## Pb2ZrSnO6 (lead zirconium tin oxide) (Fm-3m)
GGA-PBEsol results
remark: doubtful
directional harmonic mean hole mass ⟨1/mh*⟩⁻¹: 0.764 mₑ

## Lu-V-In compound LuVIn (Fmm2), (010) plane strained biaxially by +1.5%, remaining dimensions unchanged
GGA-PBEsol results
density of states within about 0.4 eV of the Fermi energy: 0.710 states/eV per atom
maximum spin magnetic moment on a single atom: 2.163 μB
strain energy: 5.497 meV per atom
average in-plane stress (σxx + σyy)/2 (tensile > 0): 2.650 GPa

## AgTlTe2 (silver thallium telluride) (I-4m2)
PET-MAD-S 1.6 (machine-learned potential) results
E_f: -0.06 eV atom⁻¹
lab value: formation enthalpy -62.1 kJ/mol (298 K, EMF)

## Pb2ZrTiO6 (I4mm)
PET-OMAD-S (machine-learned potential) results
atomic volume: 13.3 Å3/atom

## Li2AgAl (Fm-3m)
r2SCAN meta-GGA results
E_f: -0.11 eV atom⁻¹

## WS2 (tungsten sulfide) (P63/mmc), at a pressure of 2 GPa
PBE+D3(BJ) results
εs: 12.1

## Zr3Ti3In2C2 (zirconium titanium indium carbide) (P4mm)
SevenNet-l3i5 (machine-learned potential) results
lowest zone-centre optic mode frequency (negative when imaginary): 90.49 cm^-1

## AlGaB3N5 (R3m), -0.75% (11-20) biaxial strain
PET-OMat-S (machine-learned potential) results
atomic volume: 7.9 Å3/atom

## TaZrS3Te (P3m1)
PBE+D3(BJ) results
atomic volume: 21.3 Å3/atom

## Nb2TaAsP2 (Cm), +2% uniaxial deformation along [100]
r2SCAN meta-GGA results
atomic volume: 16.6 Å3/atom

## Sc2AuZnGe2 (scandium gold zinc germanide) (Pmm2)
MACE-MPA-0 (machine-learned potential) results
bulk modulus B: 87 GPa

## Hf2N (hafnium nitride) (P42/mnm), +2.4% (001) biaxial strain
GGA-PBEsol results
unit cell dimension a: 5.415 Å
c: 3.184 Å
ρ: 13.20 g/cm³
mean distance to the closest neighbouring atom: 2.226 Å
distance from hafnium to the closest atom in its first coordination shell: 2.226 Å
longest Hf bond length in the first coordination shell: 2.273 Å